Calculated properties

Crystal	Space group	Functional	Remark	Volume [Å^3/atom]	observed
zinc telluride	P4_2/mnm	PET-MAD-S 1.6 (machine-learned potential)	-	30.0	ZnTe (F-43m): volume 28.08 Å³/atom (diffraction)
La4PtAu2Pb	Cm	GGA-PBEsol	-	27.5	-
LaZn3Si	Fmm2	N12	-	18.2	-
GeTiSe3	R-3	rVV10	-	23.6	-
Pb3Nb2O8	R-3m	TM	-	15.9	-
Ti6CoCu	I4/mmm	GGA-PBEsol	-	14.8	-
Mg2Ni10As3P	C2	PET-OMat-S (machine-learned potential)	-	13.2	-
BaIr2Sn2	P4/nmm	r2SCAN meta-GGA	-	23.3	-
BaMgSi	Pnma	DFT-LDA	-	25.8	BaMgSi (P4/nmm): volume 27.88 Å³/atom (diffraction)
AuCu2Zn	Pmmm	GGA-PBEsol	-	13.3	-
Sc7Co2Se2	Imm2	r2SCAN meta-GGA	-	19.4	-
W2S3Se	P21/m	rev-vdW-DF2	-	18.7	-
ordered Ta0.75Nb0.25W	I4mm	r2SCAN meta-GGA	-	16.9	-
LaY3Au2	P4/mmm	r2SCAN meta-GGA	-	27.4	-
LaAl3O6	C2/c	r2SCAN meta-GGA	-	13.1	-
SrAg2SiTe3Se	P1	PET-OMat-S (machine-learned potential)	-	30.5	-
ordered Si0.5Ge0.5	Pnnm	HSE06 hybrid DFT	-	21.3	-
MnAl5	P6_322	PET-OMat-S (machine-learned potential)	-	14.4	-
La3Ti2N6	I4/mmm	r2SCAN meta-GGA	-	14.5	-
tantalum arsenide	Cmcm	r2SCAN meta-GGA	-	17.0	-
CrFe4Rh	F-43m	GGA-PBEsol	doubtful	11.5	-
Hf3RhCu2	P4/mmm	GGA-PBEsol	-	16.5	-
Zn2Ge3O8	C2/m	HSE06 hybrid DFT	-	10.4	Zn2Ge3O8 (P4332): volume 10.65 Å³/atom (diffraction)
GeSb3	R-3m	PET-OMat-S (machine-learned potential)	-	29.1	-
Ir2Ni	I4/mmm	SevenNet-l3i5 (machine-learned potential)	-	13.5	-
TaNbCSe2	Cm	r2SCAN+D3(BJ)	-	17.3	-
ZnPbAsSb	I212121	GGA-PBEsol	-	29.3	-
ordered Hf0.5Zr0.5STe	P2/m	r2SCAN+D3(BJ)-ATM	-	27.1	-
Zr2Pd2Cu2GaAl	P-4m2	SevenNet-l3i5 (machine-learned potential)	doubtful: it relaxed to a cell whose proportions differ from the given one's by over 8%	16.1	-
Ag2TeS3	Cc	HSE06 hybrid DFT	-	24.4	volume 22.90 Å³/atom (diffraction)
La3Ag3Ga6Al2In	F222	optPBE-vdW	-	21.5	-
MnIr4	I4/m	HSE06 hybrid DFT	not the ground state	14.1	-